Computed values

Crystal & Space group & System & expt. & Method & Cell volume per atom [Å^3/atom] \\
\hline
hexagonal Zn$_2$STe & P6$_3$mc, #186 & - & - & PET-OMat-S (machine-learned potential) & 24.8 \\
wurtzite GaP & P6$_3$mc, #186 & - & GaP (F-43m): volume 20.24 Å³/atom (diffraction) & PET-OMat-S (machine-learned potential) & 20.9 \\
SnSiO4 & C2/m & +2% biaxial strain in the (100) plane & - & PBEsol & 19.7 \\
hcp Ag & P63/mmc & -3% biaxial strain in the (0001) plane & unstrained Ag (P63/mmc): volume 17.81 Å³/atom (diffraction) & revPBE+D3(BJ) & 16.1 \\
tetragonal Cs$_2$AuScI$_6$ & P4/mmm, #123 & - & - & PBE & 44.2 \\
cubic SiSn & Pm-3m, #221 & - & - & GFN1-xTB (tight binding) & 17.2 \\
hexagonal WP & P-6m2, #187 & -3% biaxial strain in the (0001) plane & unstrained WP (Pnma): volume 14.39 Å³/atom (diffraction) & PBEsol & 13.7 \\
trigonal TiWC & P3m1, #156 & at 5 GPa & - & PBE & 12.4 \\
Hf2ZrC2N & P-3m1 & - & - & PBE & 12.3 \\
CuS & P42/mmc & +1% uniaxial strain along [110] & unstrained CuS (P63/mmc): volume 17.04 Å³/atom (diffraction) & MACE-MPA-0 (machine-learned potential) & 18.1 \\
monoclinic GeSi$_3$C$_3$Sn & Cm, #8 & - & - & PET-MAD-S 1.6+D3(BJ) (machine-learned potential) & 13.7 \\
perovskite LaLuO$_3$ & - & - & - & CHGNet 0.3.0 (machine-learned potential) & 14.7 \\
rutile TiO2 & P42/mnm & -0.75% biaxial strain in the (001) plane & unstrained TiO2 (P42/mnm): volume 10.40 Å³/atom (diffraction) & r2SCAN & 10.3 \\
rutile RuO$_2$ & - & +0.5% uniaxial strain along [001] & unstrained RuO2 (P42/mnm): volume 10.45 Å³/atom (diffraction) & PW91 & 10.7 \\
orthorhombic SrCu$_2$O$_3$ & Cmmm, #65 & - & - & RPBE & 14.4 \\
ZnGeN2 & R3m & at 7.5 GPa & ZnGeN2 (Pna21) at ambient pressure: volume 11.40 Å³/atom (diffraction) & PET-OMat-S (machine-learned potential) & 11.4 \\